First-principles data

At the DFT-LDA level, Ge2BiSbTe5 (R3m) shows a shear modulus (VRH average) of 19.29 GPa, an E_Hill of 49.55 GPa, an elastic constant C11 of 78.69 GPa and an elastic constant C12 of 25.05 GPa.
According to rigid-ion Morse (force field), cubic perovskite calcium tin oxide (Pm-3m) has a shear modulus (VRH average) of 94.04 GPa, an E_Hill of 235.7 GPa, an elastic constant C11 of 315.3 GPa, an elastic constant C12 of 81.23 GPa, an elastic constant C44 of 81.21 GPa and a ν (Hill average) of 0.253. As measured, CaSnO3 (Pnma) has a shear modulus of 88 GPa (powder, ultrasonic interferometry).
According to MACE-MPA-0 (machine-learned potential), Si4Ge2CSn (Cm) has a shear modulus (VRH average) of 34.46 GPa, an E_Hill of 89.63 GPa, a highest phonon frequency at q = 0 for the cell used in the calculation of 511.6 cm⁻¹ and an enthalpy of mixing ΔH_mix from the P3m1 end members Si4Ge3Sn and Si4C3Sn of 89.70 meV atom⁻¹.
At the PET-OMAD-S (machine-learned potential) level, C3Si7 (Imm2) shows a shear modulus (VRH average) of 85.28 GPa, an E_Hill of 212.2 GPa, a highest phonon frequency at q = 0 for the cell used in the calculation of 829.4 cm⁻¹, a ν (Hill average) of 0.244, a HV (empirical estimate) of 12.88 GPa and a longitudinal wave velocity of the polycrystalline aggregate of 9.397 km/s.
According to SevenNet-0 (machine-learned potential), IrPdSi2 (Pmn21) (remark: doubtful: it relaxed to a cell whose proportions differ from the given one's by over 8%) has a shear modulus (VRH average) of 30.87 GPa, an E_Hill of 86.38 GPa, a ν (Hill average) of 0.399, a longitudinal wave velocity of the polycrystalline aggregate of 4.290 km/s, a polycrystalline shear wave velocity of 1.757 km/s and a Debye temperature ΘD from the average sound velocity of 241.5 K.
At the PET-OMat-S+D3(BJ) (machine-learned potential) level, ordered In0.5Ga0.5Se (Pm) shows a shear modulus (VRH average) of 16.75 GPa, an E_Hill of 41.97 GPa, a highest phonon frequency at q = 0 for the cell used in the calculation of 259.2 cm⁻¹ and an enthalpy of mixing ΔH_mix from the R3m end members InSe and GaSe of 10.51 meV atom⁻¹.
According to rVV10, Hf2S2SeTe (P3m1) has a shear modulus (VRH average) of 21.42 GPa, an E_Hill of 53.28 GPa, an elastic constant C11 of 105.6 GPa, an elastic constant C12 of 22.00 GPa, an elastic constant C13 of 11.96 GPa and an elastic constant C33 of 41.82 GPa.
According to PET-MAD-S 1.6 (machine-learned potential), ordered Ge0.5Si0.5P (Cm) has a shear modulus (VRH average) of 58.44 GPa and an E_Hill of 143.9 GPa.
According to PET-OMat-S (machine-learned potential), ordered Si1.5Ge0.5C (Cc) has a shear modulus (VRH average) of 113.0 GPa, an E_Hill of 269.4 GPa, a ν (Hill average) of 0.192, a HV (empirical estimate) of 17.06 GPa, a longitudinal wave velocity of the polycrystalline aggregate of 8.918 km/s and a polycrystalline shear wave velocity of 5.506 km/s.
At the r²SCAN level, chalcopyrite BeGeAs2 shows a shear modulus (VRH average) of 58.15 GPa, an E_Hill of 139.7 GPa, an elastic constant C11 of 134.9 GPa, an elastic constant C12 of 50.25 GPa, an elastic constant C13 of 48.43 GPa and an elastic constant C33 of 138.1 GPa.
According to PET-MAD-S 1.6 (machine-learned potential), TiPtGe2 (Pmn21) has a shear modulus (VRH average) of 53.31 GPa, an E_Hill of 139.6 GPa, a ν (Hill average) of 0.309, a longitudinal wave velocity of the polycrystalline aggregate of 4.474 km/s, a polycrystalline shear wave velocity of 2.352 km/s and a Debye temperature ΘD from the average sound velocity of 306.2 K.
At the PET-OMat-S (machine-learned potential) level, SrEuSiGe3 (Imm2) shows a shear modulus (VRH average) of 22.28 GPa, an E_Hill of 57.83 GPa, a highest phonon frequency at q = 0 for the cell used in the calculation of 355.7 cm⁻¹, an enthalpy of mixing ΔH_mix from the I-4m2 end members SrEuGe4 and SrEuSi4 of 9.286 meV atom⁻¹, a ν (Hill average) of 0.298 and a longitudinal wave velocity of the polycrystalline aggregate of 3.738 km/s.